{"formula": "In₄SbP₃", "sg": "Pm3̄m", "case": "in the unit cell of In₄SbAs₃", "xc": "r2SCAN", "electronic density of states near the Fermi level (within about 0.2 eV) [states/eV per atom]": 0.605}
{"formula": "fcc iridium", "sg": "Fm3̄m", "xc": "r²SCAN+rVV10", "electronic density of states near the Fermi level (within about 0.2 eV) [states/eV per atom]": 0.885, "⟨vF⟩ [10⁵ m/s]": 8.084, "orientationally averaged unscreened plasma frequency [eV]": 10.72, "⟨ρλ⟩ (orientational average) [10⁻¹⁶ Ω m²]": 3.749, "measured": "Ir (Fm-3m): product of resistivity and mean free path 3.8 10⁻¹⁶ Ω m² (film, 295 K, by Fuchs' model, Fuchs-Sondheimer fit of resistivity against thickness)"}
{"formula": "hexagonal Sb2Te", "sg": "P-3m1", "case": "+1.6% uniaxial strain along [1-100], other dimensions held", "xc": "r²SCAN+D3(BJ)", "electronic density of states near the Fermi level (within about 0.2 eV) [states/eV per atom]": 0.066, "total energy per atom referenced to zero strain [meV atom⁻¹]": 2.069, "longitudinal stress in uniaxial tension (+) or compression (−) [GPa]": 1.322}
{"formula": "RuTi₂ZrN₄", "sg": "R3m", "xc": "SOGGA", "electronic density of states near the Fermi level (within about 0.2 eV) [states/eV per atom]": 0.255}
{"formula": "VGe2", "sg": "P6222", "xc": "PBEsol+SOC", "electronic density of states near the Fermi level (within about 0.2 eV) [states/eV per atom]": 0.627}
{"formula": "Al₃Rh₅", "sg": "Cmmm", "xc": "MN12-SX", "electronic density of states near the Fermi level (within about 0.2 eV) [states/eV per atom]": 0.274}
{"formula": "V3W5", "sg": "Im-3m", "xc": "optB86b-vdW", "electronic density of states near the Fermi level (within about 0.2 eV) [states/eV per atom]": 0.541}
{"formula": "Si₃C", "sg": "P3̄m1", "case": "uniaxially strained by +1% along [112̄0]", "xc": "PBEsol", "electronic density of states near the Fermi level (within about 0.2 eV) [states/eV per atom]": 0.203, "total energy per atom referenced to zero strain [meV atom⁻¹]": 0.473, "longitudinal stress in uniaxial tension (+) or compression (−) [GPa]": 1.307}
{"formula": "PbSi₃C₃Sn", "sg": "Pm", "xc": "mBEEF", "electronic density of states near the Fermi level (within about 0.2 eV) [states/eV per atom]": 0.283}
{"formula": "NbW₂VC₄", "sg": "Cmmm", "xc": "r²SCAN+SOC", "electronic density of states near the Fermi level (within about 0.2 eV) [states/eV per atom]": 0.471}
{"formula": "Ga₅AgZr", "sg": "P4/mmm", "xc": "HSE06", "electronic density of states near the Fermi level (within about 0.2 eV) [states/eV per atom]": 0.262}
{"formula": "AlCuPt₂", "sg": "Cmmm", "xc": "LDA", "electronic density of states near the Fermi level (within about 0.2 eV) [states/eV per atom]": 0.289, "⟨vF⟩ [10⁵ m/s]": 7.696, "total-energy difference E − E_P4/mmm [meV atom⁻¹]": 49.06}
{"formula": "Ta₂CSe₂", "sg": "R3̄m", "xc": "vdW-DF3-opt2", "electronic density of states near the Fermi level (within about 0.2 eV) [states/eV per atom]": 0.190}
{"formula": "Au₃La₂Sb", "sg": "Pmm2", "xc": "EV93", "electronic density of states near the Fermi level (within about 0.2 eV) [states/eV per atom]": 0.510}
{"formula": "AgAuScY", "sg": "F4̄3m", "xc": "optB88-vdW", "electronic density of states near the Fermi level (within about 0.2 eV) [states/eV per atom]": 0.747, "⟨vF⟩ [10⁵ m/s]": 3.846}
{"formula": "ZnRuZrSc", "sg": "F4̄3m", "xc": "sX-LDA", "electronic density of states near the Fermi level (within about 0.2 eV) [states/eV per atom]": 0.588}
{"formula": "NiTi₂", "sg": "I4/mcm", "case": "in the unit cell of Hf₂Ni", "xc": "r²SCAN+SOC", "electronic density of states near the Fermi level (within about 0.2 eV) [states/eV per atom]": 1.741}
{"formula": "SnCoLa₂", "sg": "R3m", "case": "+1.6% (112̄0) biaxial strain", "xc": "r2SCAN", "electronic density of states near the Fermi level (within about 0.2 eV) [states/eV per atom]": 0.913, "⟨vF⟩ [10⁵ m/s]": 2.278, "total energy per atom referenced to zero strain [meV atom⁻¹]": 1.827, "direction-averaged in-plane stress σip (positive for tension) [GPa]": 0.646}
{"formula": "LiCa₂SrN", "sg": "P4/mmm", "xc": "r2SCAN", "electronic density of states near the Fermi level (within about 0.2 eV) [states/eV per atom]": 0.672, "orientationally averaged unscreened plasma frequency [eV]": 3.492, "ħω_p,ab [eV]": 3.401, "free-carrier plasma energy in the c direction [eV]": 3.667, "⟨ρλ⟩ (orientational average) [10⁻¹⁶ Ω m²]": 17.81, "ρλ figure of merit for basal-plane transport [10⁻¹⁶ Ω m²]": 18.98}
{"formula": "SrNbIr2Al", "sg": "I-4m2", "xc": "HSE06", "electronic density of states near the Fermi level (within about 0.2 eV) [states/eV per atom]": 0.716}
{"formula": "B2 PdAl", "sg": "Pm-3m", "xc": "HISS", "electronic density of states near the Fermi level (within about 0.2 eV) [states/eV per atom]": 0.244, "⟨vF⟩ [10⁵ m/s]": 13.45}
{"formula": "Al₃CoRh₂", "sg": "P3̄m1", "xc": "PBEsol", "electronic density of states near the Fermi level (within about 0.2 eV) [states/eV per atom]": 0.367, "Voigt–Reuss–Hill shear modulus [GPa]": 107.6, "E_VRH [GPa]": 274.8, "C11 [GPa]": 358.1, "C12 [GPa]": 132.9, "C13 [GPa]": 123.1}
{"formula": "ZnNiHf₄", "sg": "Cmmm", "xc": "PBEsol", "electronic density of states near the Fermi level (within about 0.2 eV) [states/eV per atom]": 0.553, "Voigt–Reuss–Hill shear modulus [GPa]": 54.97, "E_VRH [GPa]": 144.7, "νH": 0.316, "aggregate compressional wave velocity VP [km s⁻¹]": 3.999, "vt (polycrystal) [km s⁻¹]": 2.075}
{"formula": "MgCuSi", "sg": "P4/nmm", "xc": "OFR2", "electronic density of states near the Fermi level (within about 0.2 eV) [states/eV per atom]": 0.283}